Simulation summary

| Formula | Space group | System | Theory | Remark | Ionization energy [eV] | experiment |
|---|---|---|---|---|---|---|
| Pb4SnTe5 | R-3m | (11-20) surface, 9.1 Å film | DFT-PBEsol | - | 4.67 | - |
| InN | F-43m | (110) surface, 10.7 Å film | DFT-PBEsol | - | 5.26 | - |
| Sb₂Se₂Te | R3m | sheet, 3L | PBE+D3(BJ) | doubtful | 5.36 | - |
| CrCsS₂ | R3̄m | (112̄0) face, 5.5 Å thin film | DFT-HSE06 | doubtful: the run may have ended in a false, metastable or unconverged electronic or spin state | 3.67 | - |
| monoclinic ZrO2 | P21/c | (001) surface, 7.8 Å film | HSE06@PBE | - | 8.37 | - |
| chalcopyrite zinc tin antimonide | - | (110) face, 8.9 Å thin film | DFT-PBEsol | - | 4.52 | - |
| rutile zinc fluoride | - | (001) face, 4.7 Å thin film | DFT-r2SCAN | - | 7.99 | - |
| SiO2 | Pna21 | (100) surface, 5.1 Å film | PBE+D3(BJ) | - | 8.39 | SiO2 (amorphous): ionisation energy = 9.4 eV |
| ZB indium phosphide | - | (110) face, 10.5 Å thin film | DFT-PBEsol | - | 5.20 | ionisation energy = 5.69 eV (zincblende, (110) face, 300 K, photoemission) |
| HfPt2Se5Te | Cm | (010) surface, 7.5 Å film | DFT-PBEsol | - | 5.28 | - |
| hexagonal-diamond germanium | - | (101̄1) face, 7.7 Å slab, dangling bonds saturated with H | DFT-HSE06 | - | 4.89 | - |
| ordered InSe₀.₅S₀.₅ | P3̄m1 | sheet, 1-layer-thick film | PBE+D3(BJ)-ATM | doubtful | 6.30 | - |
| Ga3AlN2P2 | Cm | (010) surface, 8.8 Å film | DFT-PBE | - | 5.33 | - |
| HfZrSe4 | - | sheet | DFT-PBEsol | - | 5.52 | - |
| wurtzite mercury telluride | - | (101̄0) face, 8.0 Å thin film | DFT-PBE | - | 4.84 | HgTe (F-43m): ionisation energy = 5.5 eV (photoelectric threshold) |
| TiSc₂SiO₇ | Cm | (010) face, 8.7 Å thin film | DFT-PBEsol | - | 6.41 | - |
| SnGeSeTe | Pm | sheet, 3L | r²SCAN+rVV10 | doubtful | 3.86 | - |
| InBi₂SbTe₆ | Pm | sheet, 1-layer-thick film | PBE+D3(BJ) | doubtful | 5.18 | - |
| Ga6TeSe5 | - | sheet | DFT-PBE | doubtful | 5.49 | - |
| AlIn₂P₃ | Cc | (010) face, 7.0 Å thin film | DFT-PBEsol | - | 5.38 | - |
| Cd2SeS | Pmn21 | (100) surface, 6.4 Å film | HSE06@PBE | - | 6.36 | - |
| vacancy-ordered double perovskite cesium tellurium iodide | - | (111) face, 13.4 Å thin film | DFT-PBEsol | - | 5.68 | - |
| SrBr₂ (strontium bromide) | Pnma | (100) face, 17.3 Å thin film | DFT-PBEsol | - | 7.07 | - |
| CeO2 | I41/amd | (100) surface, 8.5 Å film | revPBE+D3(BJ) | - | 5.06 | CeO2 (Fm-3m): ionisation energy = 7.6 eV (film, (100) face, photoelectron spectroscopy) |